{"formula": "Na₂MnSnS₄", "sg": "No. 82", "case": "+3% biaxial strain in (001), no Poisson relaxation", "xc": "r2SCAN+rVV10", "remark": "doubtful: it relaxed to a cell whose proportions differ from the given one's by over 8%", "largest spin moment on one atom [μB]": 4.365, "energy relative to the unstrained cell [meV/atom]": 12.07, "mean in-plane stress, positive in tension [GPa]": 2.436}
{"formula": "magnetite (Fe3O4)", "sg": "Fd-3m", "case": "at 10 GPa", "xc": "AM05", "remark": "doubtful: the run may have ended in a false, metastable or unconverged electronic or spin state", "largest spin moment on one atom [μB]": 3.483, "observed": "Fe3O4 (Fd-3m) at ambient pressure: ordered moment = 4 μB (powder, for Fe, 298 K, A (tetrahedral) site, room temperature uncertain)"}
{"formula": "K₂CoF₂Br₂", "sg": "No. 12", "xc": "TPSSh", "largest spin moment on one atom [μB]": 2.664}
{"formula": "PbMn₂O₆", "sg": "No. 162", "xc": "r2SCAN", "remark": "not the ground state", "largest spin moment on one atom [μB]": 2.589}
{"formula": "pyrochlore Lu₂V₂O₇", "case": "+2.4% uniaxial deformation along [110]", "xc": "PBEsol+U", "largest spin moment on one atom [μB]": 1.044, "observed": "unstrained Lu2V2O7 (Fd-3m): ordered moment = 0.95 μB (powder, for V, 5 K, SQUID saturation moment per V)"}
{"formula": "GdScO₃", "sg": "No. 62", "case": "under uniaxial strain of +3% in the [100] direction, other dimensions fixed", "xc": "TASK", "largest spin moment on one atom [μB]": 6.754}
{"formula": "NiIn₂S₄", "sg": "No. 12", "xc": "optB86b-vdW", "largest spin moment on one atom [μB]": 1.154}
{"formula": "TiWS₂Te₂", "sg": "No. 187", "case": "+1% uniaxial deformation along [112̄0]", "xc": "rVV10", "largest spin moment on one atom [μB]": 0.194, "energy relative to the unstrained cell [meV/atom]": 0.836, "uniaxial stress, positive in tension [GPa]": 1.137}